r2SCAN meta-GGA predicts that a neutral S vacancy (site 3 of 3) in Pb3Cd2S5 (C2/m) (30 atoms per supercell, pure elements as reference) has a formation energy of 2.35 eV.

GGA-PBEsol predicts that PdNiZnIn (F-43m) has a volume of 14.5 Å³ per atom.

MACE-MPA-0 (machine-learned potential) gives O replacing Se in α-germanium(II) selenide (Pnma) (1-in-16 replacement) (remark: doubtful: it includes the strain energy of another functional's geometry) a substitution energy of -1.29 eV.

HSEsol predicts that the (100) Cs3H2F surface (I4/mmm) (d_slab = 8.7 Å) has an electron affinity of 0.68 eV.

rev-vdW-DF2 predicts that a sheet of Al2Si2P3Br3 (P31m) (2 layers) has a cleavage energy of 0.26 J/m².

r2SCAN meta-GGA gives Pb replacing Ag in Ba4AgIn (P4/mmm) (1-in-4 replacement) a lattice constant a of 4.250 Å, a lattice constant c of 15.72 Å, a mean distance from the doped site to its 8 nearest neighbours of 3.578 Å and a change in volume per atom of 1.910 %.

HSE06 hybrid DFT gives YVO4 (I41/amd) a bulk modulus of 137 GPa. When it is measured, the bulk modulus is 130 GPa (powder, high-pressure X-ray diffraction in nitrogen).

r²SCAN+SOC gives the (101) Mg2Au2Ag surface (P4/mbm) (d_slab = 11.9 Å) (remark: doubtful: it includes the strain energy of another functional's geometry) a surface energy of 0.99 J/m².

GGA-PBEsol gives the (110) GdCuS2 surface (P2_1/c) (d_slab = 9.3 Å) an electron affinity of 3.59 eV.

HSE06 hybrid DFT predicts that the (10-10) Pd6Sb2P surface (P-62m) (d_slab = 12.0 Å) has a density of states within about 0.2 eV of the Fermi level of 0.353 states/eV per atom.

GGA-PBEsol predicts that the (11-20) Mn4GaC2As surface (P-6m2) (d_slab = 4.4 Å) has a work function of 4.60 eV.

MACE-MPA-0 (machine-learned potential) predicts that the (10-10) surface of In3PAs2 (P-3m1) (6.8 Å film) has a surface energy of 0.41 J/m².

AM05 predicts that Pt2Ni3 (Pm) has a density of states within about 0.4 eV of the Fermi level of 1.536 states/eV per atom, a spin polarisation near the Fermi level of -50.24 % and a largest spin moment on one atom of 0.770 μB.

HISS+SOC predicts that the (010) Cu2CdGeS3Te surface (Cm) (d_slab = 11.9 Å) has a calculated band gap of 2.38 eV.

r2SCAN meta-GGA predicts that MgCd5Hg2Te8 (Pm) has a density of states within about 0.4 eV of the Fermi level of 0.321 states/eV per atom.

PET-OMat-S (machine-learned potential) predicts that neutral W on the Mo site in W5Mo2 (R-3m) (W-rich limit, 28-atom supercell) has a formation energy of 0.00 eV.

GGA-PBEsol predicts that Pt substituting for Pd (site 1 of 4) in Pd13Al9 (P-3m1) (1 in 26) has a substitution energy of -0.04 eV.

PET-MAD-S 1.6 (machine-learned potential) gives I substituting for Te in LaAgSeTe (P21/c) (1 in 8) a substitution energy of -0.05 eV.

rev-vdW-DF2 predicts that LaIr2B2C (I4/mmm) has a density of states within about 0.2 eV of the Fermi level of 0.409 states/eV per atom.

MACE-MPA-0 (machine-learned potential) predicts that neutral Pt on the Pd site (site 2 of 7) in PtPd14Bi (Amm2) (32 atoms per supercell, pure elements as reference) has a formation energy of 0.00 eV.

HSE12s predicts that Au substituting for Mg in CaMgAg5 (I-4m2) (1 in 4) has a density of states within about 0.4 eV of the Fermi level of 0.296 states/eV per atom.

r²SCAN+rVV10 predicts that a neutral Al-on-Ag antisite (site 2 of 2) in Ag3ZnAl6 (P-3m1) (40-atom cell, from the pure elements) has a formation energy of 0.49 eV.

GGA-PBEsol gives Ba4SbBiO (I4mm) a mean electron effective mass of 0.16 electron masses.

r2SCAN meta-GGA gives a slab model of the (10-10) surface of Sc3Ir2In3 (slab thickness of about 13 Å, indexed in the ordered cell, Sc atoms nearest the surface replaced with Hf) a work function of 3.90 eV.